{"compound": "ordered Ge1.5Si1.5N4", "space_group": "P-6", "method": "GGA-PBEsol", "lattice constant a [Å]": 7.833, "lattice constant c [Å]": 2.994, "density [g/cm³]": 4.323, "mean distance to the nearest neighbour [Å]": 1.766}
{"compound": "Na3ClI2", "space_group": "P-3m1", "system": "+3% biaxial strain in the (0001) plane", "method": "GGA-PBE", "lattice constant a [Å]": 4.552, "lattice constant c [Å]": 10.56, "density [g/cm³]": 3.139, "mean distance to the nearest neighbour [Å]": 3.131, "shortest distance from I to its first shell of neighbours [Å]": 3.239, "longest distance from I to its first shell of neighbours [Å]": 3.241}
{"compound": "Sr2BiNiO5", "space_group": "Ima2", "method": "PBE+U", "lattice constant a [Å]": 15.62, "lattice constant b [Å]": 6.174, "lattice constant c [Å]": 6.022}
{"compound": "BaSr2Nb3O9", "space_group": "P4/mmm", "system": "-1.5% biaxial strain in the (001) plane", "method": "GGA-PBEsol", "lattice constant a [Å]": 3.979, "lattice constant c [Å]": 12.23, "density [g/cm³]": 6.303, "mean distance to the nearest neighbour [Å]": 2.163, "shortest distance from Sr to its first shell of neighbours [Å]": 2.807, "longest distance from Sr to its first shell of neighbours [Å]": 2.841}
{"compound": "AgRu", "space_group": "P-6m2", "method": "GGA-PBEsol", "lattice constant a [Å]": 2.699, "lattice constant c [Å]": 4.728, "density [g/cm³]": 11.63, "mean distance to the nearest neighbour [Å]": 2.699}
{"compound": "TaMoSe2Te2", "space_group": "P3m1", "method": "PBE+D3(BJ)", "lattice constant a [Å]": 3.458, "lattice constant c [Å]": 13.20, "density [g/cm³]": 8.384, "mean distance to the nearest neighbour [Å]": 2.629}
{"compound": "LiInPCl", "space_group": "P-6m2", "method": "GGA-PBE", "lattice constant a [Å]": 5.038, "lattice constant c [Å]": 4.917, "density [g/cm³]": 2.892, "mean distance to the nearest neighbour [Å]": 2.458}
{"compound": "Ge2N2O", "space_group": "Cmc21", "method": "GGA-PBE", "lattice constant a [Å]": 9.432, "lattice constant b [Å]": 5.838, "lattice constant c [Å]": 5.179, "density [g/cm³]": 4.408, "mean distance to the nearest neighbour [Å]": 1.805, "shortest distance from Ge to its first shell of neighbours [Å]": 1.781, "measured": "a = 9.312, b = 5.755, c = 5.105 Å (diffraction, on the paper's own axes)"}
{"compound": "Li2Cd2NAs", "space_group": "R3m", "system": "at 10 GPa", "method": "GGA-PBEsol", "lattice constant a [Å]": 3.966, "lattice constant c [Å]": 19.13, "density [g/cm³]": 6.265, "mean distance to the nearest neighbour [Å]": 2.258, "shortest distance from N to its first shell of neighbours [Å]": 2.035, "longest distance from N to its first shell of neighbours [Å]": 2.391}
{"compound": "Li4SbVO6", "space_group": "C2/c", "method": "PBE+U", "lattice constant a [Å]": 5.276, "lattice constant b [Å]": 9.004, "lattice constant c [Å]": 9.936, "β of the conventional cell [°]": 99.50}
{"compound": "Li2Zn2GaSb", "space_group": "Pm", "method": "GGA-PBE", "lattice constant a [Å]": 7.720, "lattice constant b [Å]": 4.413, "lattice constant c [Å]": 9.837, "density [g/cm³]": 4.996, "mean distance to the nearest neighbour [Å]": 2.647, "β of the conventional cell [°]": 90.84}
{"compound": "FePO3", "space_group": "R3m", "system": "-1% biaxial strain in the (0001) plane", "method": "GGA-PBEsol", "lattice constant a [Å]": 5.380, "lattice constant c [Å]": 7.435, "density [g/cm³]": 3.604, "mean distance to the nearest neighbour [Å]": 1.702, "shortest distance from Fe to its first shell of neighbours [Å]": 1.891, "longest distance from Fe to its first shell of neighbours [Å]": 1.891}